Computed values

TiAl<sub>3</sub> (titanium trialuminide) [Pm-3m, no. 221], at p = 12 GPa
functional: r²SCAN
calculated band gap E<sub>g</sub>: 0.00 eV
experiment: TiAl3 (phase not stated) at ambient pressure: band gap = 0 eV (metallic, no gap)

LaCoP [I4<sub>1</sub>md, no. 109], biaxial ε<sub>∥</sub> = -1.6%, (001) plane
functional: PBEsol+SOC
calculated band gap E<sub>g</sub>: 0.00 eV

ZnWO4 [I41/a]
functional: DD-RSH-CAM
calculated band gap E<sub>g</sub>: 4.67 eV

TlSbF6 [C2/m], -0.5% biaxial strain in the (001) plane
functional: sX-LDA
calculated band gap E<sub>g</sub>: 4.84 eV

CdCuOS [P4/nmm, no. 129]
functional: v2-sregTM
calculated band gap E<sub>g</sub>: 0.00 eV

MgB<sub>2</sub>SiO<sub>6</sub> [R-3, no. 148]
functional: r2SCAN50
calculated band gap E<sub>g</sub>: 11.61 eV

HfTi<sub>2</sub>Fe<sub>3</sub>Al<sub>6</sub> [Imm2, no. 44]
functional: HSE06
calculated band gap E<sub>g</sub>: 0.97 eV

TaN (tantalum nitride) [I4<sub>1</sub>md, no. 109], biaxial ε<sub>∥</sub> = +0.8%, (001) plane
functional: WC
calculated band gap E<sub>g</sub>: 0.58 eV
experiment: unstrained TaN (ε, hexagonal B35): band gap = 0 eV (a metal, no gap)

LaYPtCu [Amm2]
functional: optPBE-vdW
calculated band gap E<sub>g</sub>: 0.00 eV

CSe<sub>2</sub> (carbon diselenide) [Pa-3, no. 205]
functional: HSE06+D3
calculated band gap E<sub>g</sub>: 3.55 eV

CsRbCd<sub>2</sub>P<sub>2</sub> [P4mm, no. 99], using the CsRbCd<sub>2</sub>As<sub>2</sub> cell parameters
functional: GW (G₀W₀@PBEsol)
calculated band gap E<sub>g</sub>: 0.88 eV

TaNb2C2 [P4/mbm]
functional: AM05
calculated band gap E<sub>g</sub>: 0.00 eV

Mg<sub>6</sub>LaSc [P4/mmm, no. 123]
functional: HISS
calculated band gap E<sub>g</sub>: 0.00 eV

Ag<sub>2</sub>GeMoN<sub>4</sub> [I-4, no. 82], using the Na<sub>2</sub>GeMoN<sub>4</sub> cell parameters
functional: DD-r2SCANH
calculated band gap E<sub>g</sub>: 2.10 eV

Cd<sub>4</sub>Zn<sub>3</sub>S<sub>6</sub>Se [R3m, no. 160], at p = 4 GPa
functional: HSE06
calculated band gap E<sub>g</sub>: 1.85 eV

AlSBr [C2/m, no. 12], using the AlSCl cell parameters
functional: DD-r2SCANH
calculated band gap E<sub>g</sub>: 5.22 eV

BiAsTe [C2/m, no. 12], at p = 1 GPa
functional: rVV10
calculated band gap E<sub>g</sub>: 0.00 eV

Ga<sub>5</sub>Al<sub>3</sub>N<sub>7</sub>P [P3m1, no. 156]
functional: AM05
calculated band gap E<sub>g</sub>: 0.00 eV

VCuAu<sub>2</sub> [I-4m2, no. 119]
functional: HSE06
remark: not the ground state; doubtful: the cell isn't fully relaxed
calculated band gap E<sub>g</sub>: 0.00 eV

PuCl<sub>3</sub> (plutonium trichloride) [P6<sub>3</sub>/m, no. 176], biaxial ε<sub>∥</sub> = +4.5%, (0001) plane
functional: WC
remark: doubtful
calculated band gap E<sub>g</sub>: 0.00 eV

Ir2SbAsTe2 [Pm]
functional: rev-vdW-DF2
calculated band gap E<sub>g</sub>: 0.00 eV

Cs2SrZnBi2 [P-4m2, #115]
functional: PBEsol
calculated band gap E<sub>g</sub>: 0.21 eV

CaCdAl<sub>4</sub> [F-43m, no. 216]
functional: revTPSS
calculated band gap E<sub>g</sub>: 0.00 eV

MgHg<sub>2</sub>ZnO<sub>4</sub> [Cm, no. 8]
functional: SCAN
calculated band gap E<sub>g</sub>: 0.00 eV

InGa3P2As2 [P3m1]
functional: LDA
calculated band gap E<sub>g</sub>: 0.54 eV

Pt<sub>3</sub>Ni<sub>2</sub>Au [P4/mmm, no. 123]
functional: AM05
calculated band gap E<sub>g</sub>: 0.00 eV

Al<sub>4</sub>N<sub>3</sub>P [P-43m, no. 215]
functional: AM05
calculated band gap E<sub>g</sub>: 0.00 eV

Ra<sub>2</sub>ZrTiO<sub>6</sub> [Fm-3m, no. 225]
functional: PBE0
calculated band gap E<sub>g</sub>: 4.59 eV

Ba<sub>4</sub>N<sub>2</sub>HI [R-3m, no. 166]
functional: HSE06
calculated band gap E<sub>g</sub>: 2.00 eV

Ga<sub>3</sub>AlN<sub>4</sub> [Pmm2, no. 25]
functional: HSE06
calculated band gap E<sub>g</sub>: 3.54 eV
experiment: Ga3AlN4 (alloy, P63mc): band gap = 3.95 eV (film, 106 nm, 300 K, spectroscopic ellipsometry)

gamma-dicalcium silicate
functional: r2SCAN+D3(BJ)-ATM
calculated band gap E<sub>g</sub>: 4.84 eV

SnSe<sub>2</sub> (tin diselenide) [P6<sub>3</sub>/mmc, no. 194]
functional: HSE06+D3(BJ)
calculated band gap E<sub>g</sub>: 0.00 eV
experiment: SnSe2 (CdI2 type, P-3m1): band gap = 1.03 eV (single crystal, 77 K, indirect, forbidden transitions, phonon energy ignored, optical absorption edge)